- Cd2HgZnTe4 (space group R3m), Ga substituting for Hg, 1 in 4: r2SCAN calculated largest energy gap near the Fermi level 0.562 eV, calculated E_LUMO − E_HOMO 0.000 eV
- hexagonal digallium trisulfide (space group P6_1, #169), Rh dopant on a Ga site (Rh_Ga) (site 2 of 2), on 1 of 12 sublattice sites: B3LYP calculated largest energy gap near the Fermi level 2.079 eV, calculated E_LUMO − E_HOMO 2.079 eV [measured: undoped Ga2S3 (α): optical gap 3.42 eV (77 K)]
- Hf3Zr2S9Se (space group P3m1, #156), Cl dopant on a S site (Cl_S) (site 7 of 9), on 1 of 27 sublattice sites: RS-DDH (remark: doubtful) calculated largest energy gap near the Fermi level 0.667 eV, total spin magnetic moment of the cell 0.500 μ_B, highest spin magnetic moment among all atomic sites 0.109 μ_B
- Sr2H3B5O11 (space group C2), neutral B interstitial, 42-atom cell: DSH (remark: doubtful) calculated largest energy gap near the Fermi level 4.747 eV
- SnSi2N4 (space group Cc): r2SCAN calculated largest energy gap near the Fermi level 2.683 eV, calculated E_LUMO − E_HOMO 2.683 eV
- titanium orthosilicate (TiSiO4) (space group F-43m, #216), vanadium dopant on a Si site, on 1 of 4 sublattice sites: rSCAN calculated largest energy gap near the Fermi level 2.990 eV, calculated E_LUMO − E_HOMO 0.000 eV
- InAl2Sb3 (space group Cc, #9): optB86b-vdW calculated largest energy gap near the Fermi level 0.788 eV, calculated E_LUMO − E_HOMO 0.788 eV
- ordered WS0.5Te1.5 (space group P-3m1, #164): B3PW91 (remark: doubtful) calculated largest energy gap near the Fermi level 1.026 eV, calculated E_LUMO − E_HOMO 1.026 eV
- ordered HgS0.5Se0.5 (space group I-42d, #122): HSE06 calculated largest energy gap near the Fermi level 0.277 eV, calculated E_LUMO − E_HOMO 0.277 eV
- MgAg2SnSe4 (space group I-4, #82), Pb dopant on a Sn site (Pb_Sn), on 1 of 4 sublattice sites: B1WC (remark: doubtful) calculated largest energy gap near the Fermi level 0.903 eV
- dilithium oxide (Li2O) (space group Pnma, #62): PBEsol calculated largest energy gap near the Fermi level 5.662 eV, calculated E_LUMO − E_HOMO 5.662 eV [measured: Li2O (Fm-3m): band gap 8.0 eV (single crystal)]
- Ga7NP2As4 (space group P1, #1), Si dopant on an As site (Si_As) (site 4 of 4), on 1 of 8 sublattice sites: HSE06 calculated largest energy gap near the Fermi level 0.558 eV, calculated E_LUMO − E_HOMO 0.000 eV
- Hf2Zr3S7Se3, Sn dopant on a Hf site (Sn_Hf) (next to 2 S and 4 Se) in a sheet, on 1 of 4 sublattice sites: vdW-DF-C09 calculated largest energy gap near the Fermi level 0.520 eV, calculated E_LUMO − E_HOMO 0.520 eV
- Na2CaGeBr6 (space group R3, #146), Se dopant on a Br site (Se_Br) (site 1 of 2), on 1 of 18 sublattice sites: revPBE0 calculated largest energy gap near the Fermi level 2.853 eV, calculated E_LUMO − E_HOMO 1.831 eV, total spin magnetic moment of the cell 1 μ_B, highest spin magnetic moment among all atomic sites 0.231 μ_B
- ScGa3Al3N7 (space group Cm), Ge substituting for Al (site 2 of 3), 1 in 9: HSE06 calculated largest energy gap near the Fermi level 3.749 eV, calculated E_LUMO − E_HOMO 0.000 eV
- Ga5Al2As3Sb4 (space group Imm2, #44), In dopant on a Ga site (In_Ga) (next to 3 As and 1 Sb), on 1 of 10 sublattice sites: HSE06 calculated largest energy gap near the Fermi level 0.701 eV, calculated E_LUMO − E_HOMO 0.701 eV
- Cs2HgSnTe4 (space group I-42m, #121): r²SCAN+D3(BJ) calculated largest energy gap near the Fermi level 0.946 eV, calculated E_LUMO − E_HOMO 0.946 eV
- Sc2MnTeO8 (space group Cmmm, #65), neutral O-site vacancy (V_O) (next to 1 Mn and 2 Sc), supercell size: 24 atoms: HSE06 calculated largest energy gap near the Fermi level 2.706 eV, calculated E_LUMO − E_HOMO 2.706 eV, total spin magnetic moment of the cell 8 μ_B, highest spin magnetic moment among all atomic sites 3.490 μ_B
- Li7TaO6 (space group R3, #146): AM05 calculated largest energy gap near the Fermi level 4.459 eV, calculated E_LUMO − E_HOMO 4.459 eV
- Cd5ZnS2Te4 (space group P1): HSE06 calculated largest energy gap near the Fermi level 1.378 eV, calculated E_LUMO − E_HOMO 1.378 eV
- Na2MoO4 (space group Fddd), Cr substituting for Mo, 1 in 4: HSE06 calculated largest energy gap near the Fermi level 4.743 eV, calculated E_LUMO − E_HOMO 4.743 eV [measured: undoped Na2MoO4 (Fd-3m): optical gap 4.57 eV (absorption edge from [F(R)hv]^2 plot, UV-Vis diffuse reflectance)]
- Ga2SiO5 (space group Cmcm, #63): HISS calculated largest energy gap near the Fermi level 6.215 eV, calculated E_LUMO − E_HOMO 6.215 eV
- LaAgSeTe (space group P21/c), I substituting for Te, 1 in 8: HSE06 calculated largest energy gap near the Fermi level 1.181 eV, calculated E_LUMO − E_HOMO 0.000 eV
- ordered In0.875Ga0.125P (space group Cm, #8): LDA calculated largest energy gap near the Fermi level 0.402 eV, calculated E_LUMO − E_HOMO 0.402 eV
- BaAgBiS3 (space group P2_1/m, #11), neutral antisite Ba on the Bi sublattice (Ba_Bi), supercell size: 24 atoms: PBEsol calculated largest energy gap near the Fermi level 1.455 eV, calculated E_LUMO − E_HOMO 0.000 eV
- delafossite LaCuO2 (space group R-3m), Ga substituting for Cu, 1 in 8: B3LYP calculated largest energy gap near the Fermi level 2.551 eV, calculated E_LUMO − E_HOMO 2.551 eV
- alpha-stannous sulfide (space group Pnma, #62), As dopant on a Sn site (As_Sn), on 1 of 16 sublattice sites: r2SCAN calculated largest energy gap near the Fermi level 0.575 eV, calculated E_LUMO − E_HOMO 0.000 eV [measured: undoped SnS (Pnma): band gap 1.01 eV (powder, diffuse reflectance spectroscopy)]
- CaLaAgSe3 (space group P2_1/m, #11), neutral Ag-site vacancy (V_Ag), supercell size: 24 atoms: r2SCAN calculated largest energy gap near the Fermi level 1.211 eV, calculated E_LUMO − E_HOMO 0.000 eV
- pseudo-hollandite TlCr5Se8, neutral native Tl interstitial (Tl_i), supercell size: 28 atoms: r2SCAN calculated largest energy gap near the Fermi level 0.401 eV, calculated E_LUMO − E_HOMO 0.000 eV
- Mg2Cd4S3Se3 (space group P2/m, #10), Cl dopant on a Se site (Cl_Se) (next to 2 Cd and 4 Mg), on 1 of 6 sublattice sites: HSE06 calculated largest energy gap near the Fermi level 0.950 eV, calculated E_LUMO − E_HOMO 0.000 eV
- magnesium orthogermanate (Mg2GeO4) (space group Fd-3m, #227): PBEsol calculated largest energy gap near the Fermi level 3.231 eV, calculated E_LUMO − E_HOMO 3.231 eV [measured: Mg2GeO4 (spinel, Fd-3m): optical gap 5.1 eV (film, spectroscopic ellipsometry)]
- MgMn2O8, atomically thin sheet: r2SCAN calculated largest energy gap near the Fermi level 2.108 eV, calculated E_LUMO − E_HOMO 2.108 eV